Calculated properties

HSE06+D3 run on triclinic C5H5N3O (P-1, no. 2) finished: volume per atom = 9.5 Å³ per atom [experiment: volume 9.62 Å³/atom (122 K, diffraction)]
LAK run on cubic BiOSc3 (Pm-3m, no. 221) finished: volume per atom = 18.9 Å³ per atom
PET-OMat-S (machine-learned potential) run on tetragonal SrMoO4 (strontium molybdate) (I4/mcm, no. 140) finished: volume per atom = 15.2 Å³ per atom [experiment: SrMoO4 (I41/a): volume 14.71 Å³/atom (diffraction)]
PBEsol run on tetragonal ordered LaAs0.8Sb0.2 (I4/mmm, no. 139), -0.75% biaxial strain in the (001) plane finished: volume per atom = 29.2 Å³ per atom
HSE12+SOC run on Au2AgSn (R3m) finished: volume per atom = 21.2 Å³ per atom
PBEsol run on cubic AgO3Sm (Pm-3m, no. 221) finished: volume per atom = 12.7 Å³ per atom
r2SCAN-L run on orthorhombic Ga2SeSi (Pmm2, no. 25) finished: volume per atom = 23.3 Å³ per atom
HSE06 run on InCrGaF6 (C2) finished: volume per atom = 17.2 Å³ per atom
PBEsol run on rhombohedral Cr2Mo2N5V (R3m, no. 160) (remark: doubtful) finished: volume per atom = 9.1 Å³ per atom
rev-vdW-DF2 run on trigonal Rb2PtF6 (rubidium hexafluoroplatinate(IV)) (P-3m1, no. 164) finished: volume per atom = 16.5 Å³ per atom
PET-OMAD-S (machine-learned potential) run on epsilon-Cu3Sn (Pmmn, no. 59) finished: volume per atom = 13.8 Å³ per atom [experiment: volume 14.05 Å³/atom (diffraction)]
HISS+SOC run on MoPtSi (Cmmm) finished: volume per atom = 14.3 Å³ per atom